Calculated properties

When the calcium thorium hafnium oxide Ca2ThHf6O16 in R-3, #148 is calculated with HSE06, the calculated Eg is 5.96 eV. When double perovskite Ca2O6SbSc is calculated with HSE06, the calculated Eg is 5.84 eV. When Cr5O12 (Pbcn) is measured, the formation enthalpy is -2888.9 kJ/mol (298 K). When Cr5O12 in Pbcn is calculated with r2SCAN+U, the ΔEf is -1.82 eV atom⁻¹. We ran r2SCAN+rVV10 on ordered Sr0.5Ca0.5I2 in P2/m, #10 and found that its bulk modulus is 13 GPa. We ran r2SCAN on the barium lanthanum nitride BaLaN4 in C2, #5 and found that its volume is 16.3 Å³ per atom. When Li2SnSe3 in Cc is calculated with r2SCAN+rVV10, the bulk modulus is 30 GPa. Measurements on Nd2O2S (P-3m1) find a volume of 18.31 Å³/atom (diffraction). When Nd2O2S in P-3m1, #164 is calculated with r2SCAN, the volume is 18.7 Å³ per atom. When the hafnium silicide Hf3Si2 in P4/mbm, #127 is calculated with r2SCAN, harmonic, the lowest Γ-point optical phonon frequency (r2SCAN, negative if imaginary) is 101 cm⁻¹, the r2SCAN maximum zone-center phonon frequency without the nonanalytic correction is 418 cm⁻¹, the r2SCAN minimum phonon frequency ω_min over cell-doubling modes (< 0 if imaginary) is 68 cm⁻¹, the frequency of the leading phonon instability in r²SCAN (negative, 0 if no mode is unstable) is 0 cm⁻¹, the maximum phonon frequency (r2SCAN) is 418 cm⁻¹ and the r2SCAN phonon frequency averaged over all modes is 206 cm⁻¹. We ran r2SCAN+rVV10 on the lithium magnesium palladium antimonide LiMgPdSb in F-43m, #216 and found that its volume is 17.5 Å³ per atom. When the mercury beryllium selenide Hg3BeSe4 in I-42m, #121 is calculated with HSE06 with spin-orbit coupling where it matters, averaged at 300 K, over all directions, the direction-averaged hole mass from HSE06 is 0.60 mₑ. We ran r2SCAN on MgZnSi2As4 in I-4 and found that its r2SCAN-calculated ε_inf is 9.89. We ran HSE06 (on a learned potential's structures, which DFT didn't relax again where its forces were small, with any size correction from that potential's own relaxations, and in HSE06's lattice) on the rubidium indium molybdenum oxide RbInMo2O8 in P-3m1, #164 (remark: here with no correction for the supercell's size) and found that its HSE06 diffusion barrier for interstitial copper along the most favourable path is 0.406 eV. We ran r2SCAN+rVV10 on ThHS in I4/mmm and found that its ρ_calc is 8.09 g/cc, its decomposition energy ΔEd (compound minus competing phases) is 169 meV/atom, its atomization energy per atom is 5.31 eV atom⁻¹ and its electronic density of states at the Fermi level N(EF) is 0.24 per eV per atom. We ran r2SCAN+rVV10 on AsInSeZn in Pmn21, #31 (elements: metals) and found that its lowest formation energy of an AB + BA antisite defect pair is 0.35 eV. We ran HSE06 on La2ZrO5 in Pnma and found that its calculated lowest direct bandgap is 5.20 eV. When γ-FeO(OH) in Cmc21 is calculated with r2SCAN+U+rVV10, the magnetization M is 0.00 Bohr magnetons per atom. We ran r2SCAN+rVV10 on the (102) surface plane of titanium tin selenide TiSnSe3 in Pnma, #62 (remark: may be polar) and found that its surface energy per unit area is 0.30 J m-2. When tetragonal BiLaOS2 is calculated with r2SCAN+rVV10, the ΔEf is -1.99 eV atom⁻¹. When the calcium bismuth tantalum oxide CaBiTaO5 in P21/c, #14 is calculated with HSE06, the magnetization M is 0.00 Bohr magnetons per atom. We ran r2SCAN on Ca2ZrO3 in Immm and found that its volume is 12.8 Å³ per atom. We ran r2SCAN on the (0001) surface plane of Er2Zr3Sn4 intermetallic in P63/mcm, #193 and found that its work function is 3.52 eV. We ran r2SCAN on MnCo5 in P-3m1 and found that its maximum on-site magnetic moment is 3.32 μ_B, its μ_0M_s is 2.20 T, its modulus of the electron spin polarization P(EF) is 66 % and its energy of the lowest non-ferromagnetic order relative to the ferromagnetic state is 160 meV per magnetic atom. When Cu2HgO4 in P-1 is calculated with r2SCAN, the volume is 13.2 Å³ per atom. When the (10-11) surface of Nd6Ge3S14 in P3 is calculated with r2SCAN+rVV10 (remark: may be polar), the surface energy per unit area is 0.87 J m-2.